With AM05, we obtain for wurtzite CdSe (space group P63mc) a volume per atom of 29 Å^3/atom. Experimentally, it has a volume of 28.05 Å³/atom (diffraction).
With optB86b-vdW, we obtain for TiNaNBr (space group R3m, #160) (under biaxial strain of +3% in the (0001) plane) (remark: doubtful: the smearing may have much effect on the result) a total magnetic moment per atom of 0.3 μB/atom.
With BLYP, we obtain for TiTa3Ru4 (space group Cmmm) a density of states within about 0.2 eV of the Fermi energy of 0.988 states/eV per atom.
Calculations on In₃Cu₇ (space group C2, #5) with PBE+D3(BJ) yield a density of states within about 0.2 eV of the Fermi energy of 0.266 states/eV per atom.
Calculations on Ni3Ag3Sn2 (space group P-4m2) with LDA yield a formation energy from the elements of 0.0 eV atom⁻¹.
Calculations on SnZrS₄ (space group P2/m, #10) with rVV10 yield a volume per atom of 23 Å^3/atom.
With PBEsol, we obtain for AlScTe₂H₂ (space group Pmm2, #25) (external pressure of 12 GPa) a density of states within about 0.2 eV of the Fermi energy of 0.180 states/eV per atom.
With r²SCAN, we obtain for CaSe3 (space group Pmm2) an average v_F of 14.20 10⁵ m/s.
Calculations on MoW₃GeSi₇ (space group Pm, #6) (under biaxial strain of -3% in the (010) plane) with r²SCAN yield a density of states within about 0.4 eV of the Fermi energy of 0.097 states/eV per atom, a strain energy per atom of 50.77 meV/atom and an avg. in-plane stress (+ = tension) of -21.09 GPa.
With rev-vdW-DF2, we obtain for FeCl₂ (space group R3̄m, #166) a density of states within about 0.2 eV of the Fermi energy of 0.809 states/eV per atom, an average v_F of 1.491 10⁵ m/s, a spin polarization ratio near the Fermi energy of -100 % and a maximum local spin moment of 3.498 μB. Experimentally, FeCl2 (R-3m) has an ordered moment of 4.4 μB (hexagonal, for Fe, neutron diffraction).
Calculations on Pb₄SSe₂Te (space group Pmm2, #25) with WC yield a volume per atom of 30 Å^3/atom.
Calculations on Zr2Ti3N5 (space group I4/mmm) (+0.75% biaxial strain in the (001) plane) with RPBE yield a density of states within about 0.2 eV of the Fermi energy of 0.461 states/eV per atom, a strain energy per atom of 1.987 meV/atom and an avg. in-plane stress (+ = tension) of 3.997 GPa.